formula	space group	system	expt.	theory	cell volume per atom [Å³ per atom]
FeSb₂O₆	P3̄1m, trigonal	P3̄1m ordering, 67% unlike pairs	-	PBEsol	11.7
Ba₂SrSn₂O₇	I4/mmm, tetragonal	at 5 GPa	-	PBEsol	14.4
Ba3ZnS4	R-3c	-	-	PBEsol	28.0
K6AsBi	P-6m2	-	-	SevenNet-l3i5 (machine-learned potential)	42.9
Ag3I2ClBr6	C2/m	-	-	PBEsol	29.0
Ta₃ReS₆Se₂	Imm2, orthorhombic	(010) in-plane biaxial strain of -1.5%	-	r2SCAN+D3(BJ)	19.1
TlSe-type InGaTe₂	-	(100) in-plane biaxial strain of -2%	-	PBEsol	27.7
Cs₂SiF₆ (caesium hexafluorosilicate)	Fm3̄m, cubic	-	volume = 19.52 Å³/atom (diffraction)	LDA	16.4
Ga₄N₂PAs	Cm, monoclinic	-	-	PBEsol	16.1
InGaAl₆Sb₈	Cm, monoclinic	-	-	SevenNet-l3i5+D3(BJ) (machine-learned potential)	29.7
Pt3CuAl4	Pmmm	-	-	r2SCAN	14.1
Hf₄Fe₃Ir	P4/mmm, tetragonal	-	-	r2SCAN	16.0